DFT results

Task: estimate the optB86b-vdW result for BaHgSe2 in Pmc2_1.
Answer: atomic volume 31 Å3/atom
Measurements on it find a volume of 30.76 Å³/atom (153 K, diffraction).

Task: estimate the vdW-DF2 result for L12 PdAu3 in Pm-3m.
Answer: cell parameter a 4.274 Å

Task: estimate the G0W0@r2SCAN result for BaSnS2 in P21/c (on the r2SCAN+rVV10 structure).
Answer: theoretical E_gap 2.8 eV
Experimentally, it has a band gap of 2.4 eV (monoclinic).

Task: estimate the revPBE+D3 result for MnBr2 in P-3m1 (remark: D3 may have made this false).
Answer: cell parameter a 3.792 Å and lattice parameter c 6.126 Å
Measurements on it find a = 3.868 Å (CdI2 type).

Task: estimate the r2SCAN, corrected for spin-orbit coupling result for Hg3AsS4Br in P6_3mc.
Answer: theoretical E_gap 1.8 eV
As measured, it has an optical gap of 2.43 eV (taken as an indirect gap, at room temperature, from a Tauc plot of absorption, on a single crystal).

Task: estimate the revPBE+D3 result for cubic TiC.
Answer: c33 591 GPa, c44 177 GPa and c66 177 GPa
When it is measured, the C44 is 175 GPa (NaCl structure).

Q: What does B3LYP give for LuCd4O(BO3)3 in Cm?
A: The formation energy from the elements is -2.2 eV/atom.

Q: What does DFT-PBEsol give for naquite (FeSi)?
A: The cell parameter a is 4.403 Å.
Experimentally, it has a = 4.487 Å (FeSi type).